First-principles data

Compound & Space group & Case & Theory & Remark & Volume [Å³ per atom] & lab value \\
\hline
In2O3 & #12 & +1% uniaxial deformation along [001] & DFT-PBEsol & - & 13 & unstrained In2O3 (R-3c): volume 12.61 Å³/atom (diffraction) \\
Sn3SeTe2 & #164 & - & DFT-PBEsol & - & 29 & - \\
Tm2Co12As7 & #174 & - & DFT-PBE & - & 13 & - \\
LuOs3B2 & #191 & - & DFT-PBEsol & - & 13 & volume 13.16 Å³/atom (diffraction) \\
W2Al & P42/mnm & - & r²SCAN+SOC & - & 15 & - \\
GeBiInSe4 & #119 & - & DFT-PBE & - & 27 & - \\
Y2HgP2Br2 & R3m & - & PET-OMat-S (machine-learned potential) & - & 30 & - \\
B2 YZn & #221 & (111) biaxial strain, ε = -2% & DFT-PBE & - & 22 & unstrained YZn (Pm-3m): volume 22.90 Å³/atom (diffraction) \\
SrZrC2I2 & #8 & (001) biaxial strain, ε = +1.6% & DFT (LDA) & - & 24 & - \\
Nb3Mo3Al2 & #155 & (0001) biaxial strain, ε = -2% & revPBE & - & 16 & - \\
rock-salt CrN & - & - & PET-OMat-S (machine-learned potential) & not the ground state & 9 & volume 8.92 Å³/atom (diffraction) \\
S & #65 & - & SevenNet-l3i5 (machine-learned potential) & - & 17 & S (Fddd): volume 25.78 Å³/atom (diffraction) \\
PbSi5C3Ge3 & #156 & +0.75% uniaxial deformation along [1-100] & GFN1-xTB (tight binding) & - & 18 & - \\
ScIn2Sb2As & P-6m2 & - & r²SCAN+D3(BJ) & - & 34 & - \\
CdIn2Se4 & P-42m & - & DFT (r2SCAN) & - & 29 & - \\
LiCaAuAl & #216 & - & DFT-PBE & - & 19 & - \\
ordered W0.5Mo0.5GeSi & #12 & (010) biaxial strain, ε = +1.5% & PET-OMAD-S (machine-learned potential) & - & 14 & - \\
Sn2RuTaO6 & #225 & - & DFT-PBEsol & - & 12 & - \\
SnPbGe2Se4 & #6 & (001) biaxial strain, ε = +2.25% & rVV10 & - & 28 & - \\
cubic SrTiO3 & Pm-3m & -1% biaxial strain in the (110) plane & rigid-ion Morse (force field) & - & 12 & unstrained SrTiO3 (Pm-3m): volume 11.85 Å³/atom (diffraction) \\
CoZn5O6 & #156 & - & SevenNet-l3i5 (machine-learned potential) & - & 12 & - \\
MgCuO2 & #187 & - & DFT (LDA) & - & 11 & - \\
ordered Ge0.5SiSn0.5C & #44 & under 3 GPa & DFT (r2SCAN) & - & 15 & - \\
AgIn & #166 & - & DFT-PBE & - & 22 & - \\
Sr2HfMnO6 & P4/mmm & -2% uniaxial strain along [001] & PET-OMat-S (machine-learned potential) & not the ground state & 13 & - \\
Ag2S & #63 & (001) biaxial strain, ε = -1.5% & MACE-MPA-0 (machine-learned potential) & doubtful: it relaxed to a cell whose proportions differ from the given one's by over 8% & 23 & unstrained Ag2S (P21/c): volume 18.95 Å³/atom (diffraction) \\
AgBiPCl & #31 & -0.75% uniaxial deformation along [100] & PBE+D3(BJ) & - & 23 & - \\
TaNbO5 & #107 & - & SevenNet-0 (machine-learned potential) & - & 19 & - \\
AlBN2 & #8 & (100) biaxial strain, ε = +1.6% & DFT-PBEsol & - & 9 & - \\
Hf2CN & Fd-3m & - & PET-OMat-S (machine-learned potential) & - & 12 & - \\
ordered Sn0.5Ge0.5O2 & #31 & (001) biaxial strain, ε = -0.8% & DFT-PBE & - & 11 & - \\
Ga3Al2N2As3 & #160 & - & DFT-PBE & - & 18 & - \\